When NaCl-type yttrium monophosphide is calculated with r2SCAN, the ħΩ_p is 1.7 eV, the Fermi-surface rms of the electron group velocity is 0.59 ×10⁶ m/s, the logarithmic average phonon frequency ω_log is 28 meV, the Allen–Dynes root-mean-square phonon frequency ω2 is 31 meV, the λ⟨ω²⟩ is 91 meV² and the phonon energy ħω where cumulative λ(ω) reaches λ/2 is 31 meV.

When LiIrSn4 (I4/mcm) is calculated with r2SCAN+SOC (remark: The undoped crystal's own electrons and holes change the coefficient by 10 μV/K or more up to 10²¹ per cm³ at 300 K, up to 10²¹ at 600 K and up to 10²¹ at 900 K, and the second set's often at heavier doping and lower temperature too. Those values, of which some even have their sign reversed, hang on the overlap, and on giving electrons and holes the same relaxation time. HSE06 gives these bands no gap), the intrinsic thermopower at 300 K with a scattering rate proportional to the density of states is -2 μV/K, the intrinsic thermopower at 600 K with a scattering rate proportional to the density of states is 16 μV/K and the intrinsic thermopower at 900 K with a scattering rate proportional to the density of states is 28 μV/K.

Experiment gives PrScO3 (Pnma) a refractive index of 2.2 (film, ellipsometry at 400 nm). When orthorhombic praseodymium scandate is calculated with r2SCAN, the ε∞ is 4.56, the ε_ion is 19.3, the refractive index is 2.14, the refractive index anisotropy (Δn) is 0.053, the normal-incidence reflectance below the band gap is 0.131 and the electronic polarisability is 8.52 Å³ per formula unit.

When holes in Ba3In2O6 (I4/mmm, tetragonal) is calculated with r2SCAN+SOC, the thermoelectric power at 900 K and a carrier density of 1e+18 cm⁻³ is 728 μV/K, the thermoelectric power at 900 K and a carrier density of 1e+19 cm⁻³ is 533 μV/K, the thermoelectric power at 900 K and a carrier density of 1e+20 cm⁻³ is 337 μV/K and the thermoelectric power at 900 K and a carrier density of 1e+21 cm⁻³ is 167 μV/K.

When holes in chalcopyrite CdSiAs2 (I-42d) is calculated with r2SCAN+SOC, the thermoelectric power at 600 K and a carrier density of 1e+18 cm⁻³ is 537 μV/K, the thermoelectric power at 600 K and a carrier density of 1e+19 cm⁻³ is 349 μV/K, the thermoelectric power at 600 K and a carrier density of 1e+20 cm⁻³ is 202 μV/K and the thermoelectric power at 600 K and a carrier density of 1e+21 cm⁻³ is 98 μV/K.

We ran r2SCAN+rVV10 on ZnSnSbAs (I2_12_12_1, orthorhombic) and found that its percent change in lattice parameter a per 1% change in volume is 0.33, its percentage b-axis strain at 1% volumetric strain is 0.34 and its % change in c per 1% change in cell volume is 0.33.

When CrBON (Pmc2_1, orthorhombic) is calculated with r2SCAN, the phonon cutoff frequency is 1190 cm⁻¹, the highest longitudinal-optic mode frequency at the Brillouin zone centre is 1166 cm⁻¹, the phonon band centre is 546 cm⁻¹, the Debye temperature θD from the average phonon frequency is 1047 K, the maximum phonon gap width Δω_max is 19 cm⁻¹ and the zero-point energy is 101.5 meV atom⁻¹.

When NbO2 (niobium dioxide) (I4_1/a, tetragonal) is calculated with r2SCAN, the maximum polar-mode LO frequency ωLO is 738 cm⁻¹.

We ran r2SCAN on Ni3N (P6322) and found that its phonon cutoff frequency is 623 cm⁻¹, its phonon band centre is 283 cm⁻¹, its Debye temperature θD from the average phonon frequency is 543 K, its maximum phonon gap width Δω_max is 196 cm⁻¹, its zero-point energy is 52.7 meV atom⁻¹ and its specific heat cv at 298 K is 0.438 kJ/(kg K).

We ran r2SCAN+SOC on MgTa2S4 (Imm2) (remark: The undoped crystal's own electrons and holes change the coefficient by 10 μV/K or more up to 10¹⁸ per cm³ at 300 K, up to 10¹⁹ at 600 K and up to 10²⁰ at 900 K, and the second set's often at heavier doping and lower temperature too. Those values, of which some even have their sign reversed, hang on the gap, and on giving electrons and holes the same relaxation time. r2SCAN usually makes a gap too narrow. HSE06 gives these bands a gap of 0.48 eV) and found that its ratio of electrical conductivity to relaxation time at 300 K without doping is 0.016 ×10¹⁸ per Ω m s, its ratio of electrical conductivity to relaxation time at 600 K without doping is 0.52 ×10¹⁸ per Ω m s and its ratio of electrical conductivity to relaxation time at 900 K without doping is 2.2 ×10¹⁸ per Ω m s.

We ran r2SCAN+rVV10 on CdAlAsSe (R3m, rhombohedral) (600 K) and found that its frequency below which phonons contribute 50% of κL in 100 nm grains is 74 cm⁻¹ and its frequency below which phonons contribute 90% of κL in 100 nm grains is 129 cm⁻¹.

When Ba3B6O11(OH)2 (Pc) is calculated with r2SCAN, the maximum polar-mode LO frequency ωLO is 3437 cm⁻¹.

When AlCmO3 (R-3c, rhombohedral) (300 K) is calculated with r2SCAN, the median free path ℓ of the phonons that carry heat is 4.7 nm, the median speed of heat-carrying phonons is 3.0 km s⁻¹ and the thermal-conductivity-weighted median phonon lifetime is 3.7 ps.

We ran r2SCAN+U on MnCr(PO4)2 (P2_1/m, monoclinic) (300 K) and found that its cubic anharmonic force as a percentage of the harmonic force at classical thermal displacements is 13, its four-phonon scattering as a percentage of all scattering of heat-carrying phonons is 6 and its percentage contribution of tunneling to thermal conductivity is 3.

We ran r2SCAN+U and HSE06 on Y2NiMnO6 (P21/c) and found that its position of the strongest infrared absorption band is 460 cm⁻¹, its integrated molar absorption coefficient of the strongest IR band is 1168 km/mol, its IR intensity summed over all modes is 8807 km/mol and its maximum polar-mode LO frequency ωLO is 697 cm⁻¹.

When CrF4 (chromium tetrafluoride) (C2/c, monoclinic) is calculated with r2SCAN+U+rVV10, the average phonon frequency of the Cr atoms is 370 cm⁻¹ and the average phonon frequency of the F atoms is 339 cm⁻¹.